Compound & Space group & Case & Functional & Enthalpy of formation [eV per atom] & lab value \\
\hline
cubic aluminium vanadate & F$\bar{4}$3m, cubic & NM calculation & r2SCAN+U & -2.75 & - \\
MgNb2O6 & P3 & - & r2SCAN+U & -3.00 & MgNb2O6 (Pbcn): formation enthalpy -2.966 eV/atom (powder, DSC heat of reaction of MgO with Nb2O5) \\
trigonal LiTiReO$_6$ & P312, trigonal & - & r²SCAN & -2.27 & - \\
NaLiGeO3 & C2 & - & PBE & -1.83 & - \\